Calculated properties

BaCrO3 (barium chromium oxide) in Pnma
functional: DFT (r2SCAN)
volume: 16 Å^3/atom

Sr4PtBO3N in Imm2
functional: r2SCAN+rVV10
volume: 19 Å^3/atom

CoGeSb in P21/c
functional: DFT (r2SCAN)
volume: 18 Å^3/atom

Tl3TaS4 (thallium tantalum sulfide) in I-43m
functional: DFT (r2SCAN)
volume: 29 Å^3/atom
experiment: volume 28.20 Å³/atom (diffraction)

Gd15MoO24 (gadolinium molybdenum oxide) in R-3
functional: hybrid DFT (HSE06)
volume: 15 Å^3/atom

PbLu15W7TcO48 in P1
functional: r2SCANh
volume: 12 Å^3/atom

TaAg3Po4 in P-43m
functional: r2SCAN+rVV10
volume: 34 Å^3/atom

Ag10Si4O13 in P-1
functional: DFT (r2SCAN)
volume: 14 Å^3/atom
experiment: volume 13.58 Å³/atom (diffraction)

intermetallic Ca5Pt3 in I4/mcm
functional: DFT (r2SCAN)
volume: 25 Å^3/atom

Al3GeS2 in P3m1
functional: DFT (r2SCAN)
volume: 22 Å^3/atom

MgNiAs (magnesium nickel arsenide) in Pnma
functional: r2SCAN+rVV10
volume: 15 Å^3/atom

PbSn(PO4)2 in P21/c
functional: r2SCAN+rVV10
volume: 13 Å^3/atom